DFT results

Li2HfWO6 (C2), +1.6% uniaxial strain along [001], other dimensions held / DFT-PBE / nearest-neighbor distance averaged over all atoms: 1.979 Å / shortest O nearest-neighbour distance: 1.919 Å / longest O bond length in the first coordination shell: 2.171 Å
GaN / Stillinger-Weber (force field) / elastic tensor component C44: 97.13 GPa / Hill-averaged Poisson ratio: 0.281 / HV (empirical estimate): 15.96 GPa / longitudinal wave velocity of the polycrystalline aggregate: 7.568 km s⁻¹ / polycrystalline shear wave velocity: 4.179 km s⁻¹ / Debye temperature from elastic constants: 614.5 K; vs measured: C44 101 GPa (wurtzite), Poisson's ratio 0.23 (biaxial strain, survey of literature data, x-ray lattice strain), Vickers hardness 12 GPa (wurtzite, single crystal, 2 N load, average, as-grown, Vickers indentation), longitudinal speed of sound 7.799 km/s (single crystal, average of measured single-crystal elastic constants), transverse speed of sound 4.444 km/s (single crystal, average of measured single-crystal elastic constants), Debye temperature 600 K (298 K)
Al2NP (R3m), -1.5% [0001] uniaxial strain / DFT (LDA) / cell volume per atom: 14.6 A^3/atom
Cu2As2O7 (C2), (100) plane strained biaxially by -2% / DFT-PBE (remark: not the ground state) / magnetic moment: 0.17 μ_B/atom